- ZnO [P3m1], +2.4% biaxial strain in the (0001) plane, other dimensions held: Tersoff (force field) (remark: without LO-TO splitting) top zone-centre optical mode 624 cm-1; vs observed: ZnO (P63mc): highest zone-centre phonon 552 cm⁻¹ (the silent B1 mode, at 10 K, by inelastic neutron scattering, on a single crystal)
- tetragonal Cu4As [I4/m], +2.4% uniaxial strain along [110], other dimensions held: PET-OMAD-S (machine-learned potential) (remark: without LO-TO splitting) top zone-centre optical mode 189 cm-1
- orthorhombic TaZr2TiN4 [Pmm2]: SevenNet-l3i5 (machine-learned potential) (remark: without LO-TO splitting) top zone-centre optical mode 754 cm-1
- trigonal HfPt4Se9Te [P3m1], +0.8% biaxial strain in the (0001) plane: r2SCAN+D3(BJ) (remark: without LO-TO splitting) top zone-centre optical mode 232 cm-1
- hexagonal TiMoTe4 [P-6m2]: rVV10 (remark: without LO-TO splitting) top zone-centre optical mode 269 cm-1
- tetragonal TiSiO4 [I41/a]: PBEsol (remark: without LO-TO splitting) top zone-centre optical mode 894 cm-1
- hcp Au [P63/mmc], +0.5% uniaxial strain along [11-20]: EAM (force field) (remark: without LO-TO splitting) top zone-centre optical mode 129 cm-1
- trigonal MgScTi [P3m1]: PET-MAD-S 1.6 (machine-learned potential) (remark: without LO-TO splitting) top zone-centre optical mode 240 cm-1
- rhombohedral Pb4SnTe5 [R-3m]: rev-vdW-DF2 (remark: without LO-TO splitting) top zone-centre optical mode 121 cm-1
- rock-salt PbSe, -0.5% biaxial strain in the (110) plane: rev-vdW-DF2 (remark: without LO-TO splitting) top zone-centre optical mode 55 cm-1; vs observed: unstrained PbSe (Fm-3m): zone-centre TO phonon 5.4 meV (far-infrared reflection)
- trigonal BaLa [P-3m1]: HSE06 (remark: without LO-TO splitting) top zone-centre optical mode 103 cm-1
- trigonal Rb2YScS4 [P-3m1]: PET-OMat-S (machine-learned potential) (remark: without LO-TO splitting) top zone-centre optical mode 328 cm-1
- monoclinic Ca2LuWO6 [C2/m], on the lattice of Sr2LuWO6: r2SCAN (remark: without LO-TO splitting) top zone-centre optical mode 743 cm-1
- tetragonal Si7Sn [I-42m]: PBEsol (remark: without LO-TO splitting) top zone-centre optical mode 499 cm-1
- trigonal Ca3N2 [P-3m1]: HSE06 (remark: without LO-TO splitting) top zone-centre optical mode 425 cm-1
- rhombohedral Ge5Sn3 [R3m]: SevenNet-l3i5 (machine-learned potential) (remark: without LO-TO splitting) top zone-centre optical mode 225 cm-1